Simulation summary

* TiSiC$_2$ (space group Ima2): PBEsol V/N 11.6 Å³/atom
* Ta$_5$Hf$_2$N$_7$ (space group C2/m): PBE DOS near E$_F$ (about ±0.4 eV) 0.364 states/eV per atom
* MoWS$_4$ (space group Pm): PBE+D3(BJ) DOS near E$_F$ (about ±0.4 eV) 0.313 states/eV per atom
* fluorite hafnium oxide: SevenNet-l3i5+D3(BJ) (machine-learned potential) bulk modulus 259 GPa [experiment: HfO2 (PbCl2 type, Pnma): bulk modulus 340 GPa]
* MgPbSSe (space group Pmm2): MACE-MPA-0 (machine-learned potential) bulk modulus 36 GPa
* In$_2$PSb (space group Pmn2$_1$): PET-MAD-S 1.6 (machine-learned potential) shear modulus (VRH average) 24.86 GPa, polycrystalline Young's modulus (Hill) 64.32 GPa
* MoWGeSi$_3$ (space group Pm): PET-MAD-S 1.6 (machine-learned potential) formation energy from the elements -0.27 eV atom⁻¹
* PbCdTe2 (space group I4/mcm), at 3 GPa: r²SCAN calculated band-gap energy 0.56 eV
* Cd2HgTe3 (space group Imm2): HSE06@PBE calculated band-gap energy 0.71 eV
* Pd3GaBiS2 (space group R-3m), -3% biaxial strain in the (10-10) plane: PBE unit-cell parameter c 14.10 Å, crystal density 8.276 g/cm3, mean distance to the closest neighbouring atom 2.507 Å, shortest Bi–neighbor distance in the first coordination shell 2.856 Å, d$_{max}$ from Bi to its first coordination shell 2.902 Å, (10-10) out-of-plane strain 3.907 %
* YAl3O6 (space group R3), -1.2% uniaxial strain along [0001]: MACE-MPA-0 (machine-learned potential) (remark: without LO-TO splitting) highest-frequency Γ mode without LO–TO splitting 742 cm-1
* Eu2Zn5In (space group Cmcm): PBE+U cell parameter a 4.572 Å, length of lattice vector b 16.95 Å, unit-cell parameter c 9.369 Å
* MoWN$_2$F$_2$ (space group P-6m2): vdW-DF-cx V/N 11.9 Å³/atom
* germanium nitride (Ge$_3$N$_4$) (space group I-43d), +2.4% axial strain in the [110] direction: LDA calculated band-gap energy 1.70 eV
* zinc orthostannate (Zn$_2$SnO$_4$) (space group Pbam), +1% (001) biaxial strain: HSE06@PBE calculated band-gap energy 2.93 eV
* RuNiAl2 (space group Fm-3m): PBE V/N 12.9 Å³/atom
* molybdenum monocarbide (MoC) (space group P6$_3$/mmc): PBEsol DOS near E$_F$ (about ±0.2 eV) 0.337 states/eV per atom
* SnHgNd$_2$O$_6$ (space group P4/mmm): PBEsol formation energy from the elements -1.83 eV atom⁻¹
* CuPt-ordered Ga$_2$AsSb (space group R3m), -1.5% axial strain in the [0001] direction: PBEsol calculated band-gap energy 0.00 eV [experiment: unstrained GaAs0.5Sb0.5 (alloy, F-43m): band gap 0.81 eV]
* ZrSnS4 (space group I-4): r2SCAN+rVV10 electron effective mass 0.65 m_0
* ZrSiSe (space group P4/nmm): MACE-MPA-0+D3(BJ) (machine-learned potential) V/N 17.8 Å³/atom [experiment: volume 18.30 Å³/atom (diffraction)]
* Al$_3$AuLa (space group I4mm), under 6 GPa: MACE-MPA-0 (machine-learned potential) V/N 19.7 Å³/atom
* Mg$_2$SSe (space group P3m1), +2% axial strain in the [0001] direction: PBEsol average lateral strain -0.627 %
* K3NaCr2O8 (space group P-3m1), +2% biaxial strain in the (10-10) plane: PBEsol calculated smallest direct gap 2.941 eV